Simulation summary

NaSr2AcTeSe3 [Pm, no. 6]; DFT (r2SCAN); heat of formation -2.1 eV atom⁻¹
NbSi2 [Cmcm, no. 63], (001)-plane biaxial strain: +2.4%; DFT (r2SCAN); lattice constant a 3.626 Å; lattice constant b 14.60 Å; c 3.519 Å; D_calc 5.313 g cm⁻³; average nearest-neighbor distance 2.533 Å; shortest center-to-vertex distance in the Nb coordination polyhedron 2.653 Å; vs measured: unstrained NbSi2 (P6222): density = 5.7 g/cm³ (X-ray)
Cs2CaTe2 [Ibam]; DFT (PBEsol); bulk modulus K 14 GPa
Cs2Cd2SPo2 [C2/m, no. 12]; DFT (r2SCAN); effective mass of electrons 0.18 m₀
Ca3SnTe4 [I-42m, no. 121]; r2SCAN+SOC (remark: doubtful: it includes the strain energy of another functional's geometry); heat of formation -1.2 eV atom⁻¹
HfNb2 [Cmcm, no. 63], at the lattice parameters of TiNb2; PET-MAD-S 1.6 (machine-learned potential) (remark: without LO-TO splitting); highest-frequency Γ mode without LO–TO splitting 210 cm⁻¹
AlB4As5 [R3m, no. 160]; PBEsol+D4; heat of formation 0.0 eV atom⁻¹
InGa3AsSb3 [Cm, no. 8]; optB86b-vdW; average DOS within approximately ±0.2 eV of the Fermi level 0.409 states/eV per atom
Ta6C5 [C2/m, no. 12]; SevenNet-l3i5 (machine-learned potential); lowest ω_opt(Γ) (< 0 if imaginary) 88.69 cm⁻¹
Sn3Pb2S2Se3 [Imm2, no. 44]; DFT (PBEsol); heat of formation -0.5 eV atom⁻¹
Y2Au2Sn [Immm, no. 71]; DFT (r2SCAN); lowest ω_opt(Γ) (< 0 if imaginary) 28.11 cm⁻¹
Nb2N [R-3m]; SOGGA; cell volume per atom 13 Å^3/atom
AgBSe2 [I-42d]; DFT (r2SCAN); lowest ω_opt(Γ) (< 0 if imaginary) 27.17 cm⁻¹
Rb2PdF5 [P4/mmm, no. 123]; BLYP (remark: doubtful: it includes the strain energy of another functional's geometry); heat of formation -2.2 eV atom⁻¹
Na4AuIBrCl [P2/m, no. 10], -0.8% uniaxial strain parallel to [001]; DFT (PBEsol); ε(0) 8
CaAu2Sn2 [I4/mmm, no. 139]; DFT (PBEsol); heat of formation -0.4 eV atom⁻¹
CsK2YNb2O8 [P-3m1, no. 164]; DFT (r2SCAN) (remark: doubtful); mh* (harmonic average over directions) 3.914 m₀
Mo3Al [Immm]; SG4; heat of formation -0.1 eV atom⁻¹
AgCuZnSiSe4 [I-4, no. 82], (100)-plane biaxial strain: +0.5%; PBEsol+U; theoretical band gap Eg 0.5 eV
rock-salt YN [Fm-3m], -3% uniaxial strain along [001]; HISS; theoretical minimum vertical band gap 1.984 eV; elastic strain energy 14.32 meV/atom; uniaxial stress (tension positive) -11.12 GPa; vs measured: unstrained YN (Fm-3m): smallest direct gap = 1.45 eV (powder, optical absorption edge)
TaNbRh2In [Cmcm, no. 63]; hybrid DFT (HSE06); cell volume per atom 17 Å^3/atom
TiMo5 [Cmmm, no. 65]; hybrid DFT (HSE06) (remark: without LO-TO splitting); highest-frequency Γ mode without LO–TO splitting 301 cm⁻¹
InGa5BAs7 [R3m, no. 160]; HISS; theoretical minimum vertical band gap 0.415 eV; mh* (harmonic average over directions) 0.236 m₀
LuRu3B2 [P6/mmm, no. 191]; DFT (PBEsol); ρλ along the c-axis 8.600 10⁻¹⁶ Ω m²
Ag2In2SeS3 [C2, no. 5], (001)-plane biaxial strain: +0.5%; SevenNet-l3i5 (machine-learned potential); elastic strain energy 0.252 meV/atom; half-trace of the in-plane stress tensor (compression negative) 0.308 GPa
OsBiSb [Pmn2_1, no. 31]; PET-OMat-S+D3(BJ) (machine-learned potential); lowest ω_opt(Γ) (< 0 if imaginary) 64.92 cm⁻¹; κl,avg (300 K) 14.71 W/m·K; mean κ_lat of the monoisotopic crystal at T = 300 K 14.84 W/m·K
RbAlPH [P63mc]; hybrid DFT (HSE06); theoretical minimum vertical band gap 3.451 eV
ScIn2N3 [Cmc2_1, no. 36]; DFT (PBEsol); cell volume per atom 15 Å^3/atom
Na2MgCdAs2 [P-4m2, no. 115]; PET-OMAD-S (machine-learned potential); heat of formation -0.5 eV atom⁻¹
Cr2Fe [Cmcm, no. 63]; DFT (r2SCAN) (remark: doubtful); average DOS within approximately ±0.2 eV of the Fermi level 0.716 states/eV per atom; spin polarisation of the electronic states near the Fermi level 26.68 %; max. atomic spin moment ms 2.727 μ_B
Ba4SbP [Cmcm, no. 63]; PET-MAD-S 1.6 (machine-learned potential); G_Hill 16.81 GPa; E_VRH 42.33 GPa; maximum zone-centre vibrational frequency of the computational cell 179.8 cm⁻¹; Hill-averaged Poisson ratio 0.259; vL (polycrystal) 3.226 km s⁻¹; speed of sound (shear waves, polycrystal) 1.841 km s⁻¹
Mg3Ir2RhSn3 [P-62m, no. 189], at the lattice parameters of Mg3Ir2RhGa3; DFT (r2SCAN); electrical resistivity at 300 K 13 μΩ-cm